Calculated properties

With rev-vdW-DF2, we obtain for a two-dimensional (2D) nanosheet of CdSiSeTe₂ [R3m] (1 ML) a heat of formation of 0.0 eV/atom.
Calculations on ramsdellite MnO2 [Pnma] with DFT-PBEsol (remark: not the ground state) yield an average volume per atom of 10 Å³ per atom. Experimentally, it has a volume of 9.87 Å³/atom (diffraction).
Calculations on Ca₂Zn₂S₃Se(112̄0) surface [P3m1] (4.2 Å slab) with DFT (LDA) (remark: doubtful: it includes the strain energy of another functional's geometry) yield a surface energy of 0.3 J m-2.
With DFT (LDA), we obtain for a film with its surfaces parallel to the (101̄0) planes of ZnTe (thickness t ≈ 11 Å) a conduction band minimum below the vacuum level of 4.0 eV.
Calculations on the (110) surface of Hf2ReZn [Fm-3m] (9.2 Å film) with DFT-PBEsol yield an electronic density of states near the Fermi level (within about 0.2 eV) of 0.738 states/eV per atom.
Calculations on Zn₄SSeTe₂(112̄0) surface [P3m1] (10.2 Å slab) with DFT-PBEsol yield a conduction band minimum below the vacuum level of 3.6 eV.
Calculations on Al_Ga⁰ in GaAlO₃ [R3c] (40-atom supercell, referenced to the pure elements) with PBE+D3 (remark: doubtful: it includes the strain energy of another functional's geometry) yield a formation energy of -3.1 eV.
With DFT-PBEsol, we obtain for N_O (site 2 of 6) in HgZnSeSO₈ [Pm] (1/16 substitution) a unit-cell parameter a of 4.934 angstrom, a unit-cell parameter b of 6.532 angstrom, a lattice parameter c of 4.868 angstrom, a mean dopant–nearest-neighbour distance of 1.820 angstrom and a relative change in volume per atom of 2.985 %.
Calculations on the (110) surface of Pb2SSe [P4mm] (9.2 Å film) with DFT-r2SCAN yield a surface energy of 0.3 J m-2.
With DFT-PBEsol, we obtain for HfSn₃O₈ [C2/m] a unit-cell parameter a of 9.569 angstrom, a unit-cell parameter b of 6.431 angstrom and a lattice parameter c of 4.784 angstrom.
With DFT-PBEsol, we obtain for thortveitite (Sc₂Si₂O₇) a static dielectric constant κ of 10.
With DFT (LDA), we obtain for Sb substituting for Mn in Sc2MnSe4 [I41/amd] (1 in 4) (remark: doubtful: the moment doesn't fit the electron count, so bands are partly filled on this k-mesh) a total magnetic moment per cell of 14.34 Bohr magnetons and a maximum local spin moment of 4.307 Bohr magnetons.
Calculations on Ca₂Pd₃AuSi₄ [C222] with PET-MAD-S 1.6 (machine-learned potential) yield an average volume per atom of 18 Å³ per atom.
Calculations on Te_Se in 1T-PtSe₂ (1/18 substitution) with DFT (LDA) yield an electronic density of states near the Fermi level (within about 0.4 eV) of 0.288 states/eV per atom.
Calculations on GeSe2 [Fdd2] with DFT-HSE06 yield a calculated smallest direct gap of 2.586 eV. Experiment gives GeSe2 (P21/c) a band gap of 2.5 eV (crystalline).
With DFT (LDA), we obtain for Hf₃Ru₃BiP₂ [P6̄] a calculated band gap Eg of 0.0 eV.